Simulation summary

Task: estimate the HSE06 hybrid DFT result for spinel Ge$_3$N$_4$.
Answer: calculated lowest direct bandgap 3.561 eV and 50th-percentile optical transition energy 9.774 eV

Task: estimate the r2SCAN meta-GGA result for InAl3P3Sb (Pmm2) (on the lattice of InAl3P3As).
Answer: calculated lowest direct bandgap 1.191 eV

Task: estimate the GW (G0W0@HSE06) result for hexagonal MgCdZnSe$_3$ (P6$_3$mc) (external pressure of 3 GPa).
Answer: calculated lowest direct bandgap 2.756 eV and 50th-percentile optical transition energy 7.326 eV

Q: What does DFT-LDA give for orthorhombic B$_6$NP$_5$ (Pmm2) (biaxial ε$_∥$ = -1.5%, (001) plane)?
A: The calculated lowest direct bandgap is 0.882 eV.

Task: estimate the LAK result for rhombohedral MgPb$_3$S$_3$Se (R3m).
Answer: calculated lowest direct bandgap 1.428 eV

Task: estimate the GFN1-xTB (tight binding) result for TiO$_2$(B) (shear strain of +6.75% between the [001] and [010] directions).
Answer: calculated lowest direct bandgap 2.085 eV
Experimentally, unstrained TiO2 (anatase, I41/amd) has a smallest direct gap of 3.98 eV (experiment quoted from earlier work).

Q: What does r2SCAN+D4 give for monoclinic C$_3$H$_5$AuClN (P2$_1$/m)?
A: The calculated lowest direct bandgap is 4.254 eV.

Task: estimate the r2SCAN meta-GGA result for monoclinic PbCd$_2$ZnSe$_4$ (Cm) (biaxial ε$_∥$ = -0.8%, (010) plane).
Answer: calculated lowest direct bandgap 1.496 eV